RbNaMg2P2 (P4mm) | PET-OMat-S (machine-learned potential) | compression modulus 19 GPa
KAgZn$_3$S$_3$O (Cm) | SevenNet-0 (machine-learned potential) (remark: doubtful: the cell is unstable against strain in DFT) | compression modulus 40 GPa
Cs2SnCl5I (I4mm) | PET-MAD-S 1.6+D3(BJ) (machine-learned potential) | compression modulus 14 GPa
Mg$_2$NiCu (Fm$\bar{3}$m) | r2SCAN | compression modulus 88 GPa
Hg$_3$BeSe$_2$Te$_2$ (Pmm2) | PBEsol | compression modulus 49 GPa
Nb$_4$CN$_3$ (Fmm2) | PBEsol | compression modulus 324 GPa
BaPt4In (F-43m) | HSE06 | compression modulus 136 GPa
SrAuPdSi$_2$ (I$\bar{4}$m2) | PBEsol | compression modulus 104 GPa
RuB (P-6m2) | PBEsol | compression modulus 333 GPa [expt.: bulk modulus 261 GPa (powder)]
B2NP (Pmn21) | PBEsol | compression modulus 228 GPa
Al$_2$S$_2$Se (I4$_1$md) | LDA | compression modulus 31 GPa
MoNAs (Cmc2$_1$) | PET-MAD-S 1.6 (machine-learned potential) | compression modulus 217 GPa
LaScO3 (P21/m) | PBEsol | compression modulus 103 GPa
Ti2AuB2 (Cmmm) | PBEsol | compression modulus 210 GPa
NaAgS (P4/nmm) | PBEsol | compression modulus 48 GPa
MgZn$_2$S$_2$Se (I$\bar{4}$m2) | PBEsol | compression modulus 67 GPa